Simulation summary

According to DFT-HSE06, a (001) film of ErTiGe (about 8 Å thick, with La for the outermost Er) has a calculated band gap of 0.00 eV.

At the DFT-HSE06 level, a thin (100)-oriented layer of intermetallic Pt2ZnGa2 (about 14 Å thick (on the ordered crystal's own axes), with In for the outermost Ga) shows a calculated band gap of 0.00 eV.

At the DFT-r2SCAN level, the (100) surface of UAsS (space group P4/nmm) (7.6 Å film) shows a calculated band gap of 0.00 eV. In experiments on bulk UAsS (P4/nmm), the band gap is 0 eV (a metal, no gap).

At the DFT-r2SCAN level, the (100) facet of zirconium vanadium boride ZrV2B2 (space group #139) (8.5 Å film) shows a calculated band gap of 0.00 eV.

According to DFT-HSE06, Cl6GeKV(11-20) (space group #149) (13.0 Å film) has a calculated band gap of 2.37 eV.

At the PBEsol+DMFT level, intermetallic V2Ga3 (space group #2) shows a calculated band gap of 0.00 eV.

At the DFT-HSE06 level, AsF2OSbSr2Ti2 (space group #107) shows a calculated band gap of 0.00 eV.

According to DFT-HSE06, the hafnium nickel germanide HfNiGe (space group #62) has a calculated band gap of 0.00 eV.

At the HISS level, the (110) facet of ruthenium niobium oxide RuNbO4 (space group #109) (4.8 Å film) shows a calculated band gap of 3.24 eV.

According to DFT-HSE06, Pd6STe (space group #38) (remark: doubtful: it relaxed to a cell whose proportions differ from the given one's by over 8%) has a calculated band gap of 0.00 eV.

According to DFT-HSE06, At3CsK2(10-10) (space group #164) (9.0 Å film) has a calculated band gap of 3.11 eV.

According to B3PW91, intermetallic Sr2CdBi2 (space group #36) has a calculated band gap of 0.70 eV.

At the evGW0@r²SCAN level, O8SiTi3 (space group #156) shows a calculated band gap of 6.90 eV.

At the HISS level, AlAsSZn(11-20) (space group #160) (3.9 Å film) shows a calculated band gap of 3.72 eV.

At the r²SCAN+D3(BJ) level, intermetallic CuAl4(10-11) (space group #166) (12.1 Å film) shows a calculated band gap of 0.00 eV.

At the r²SCAN+SOC level, intermetallic MgPd5Ag4 (space group #123) shows a calculated band gap of 0.00 eV.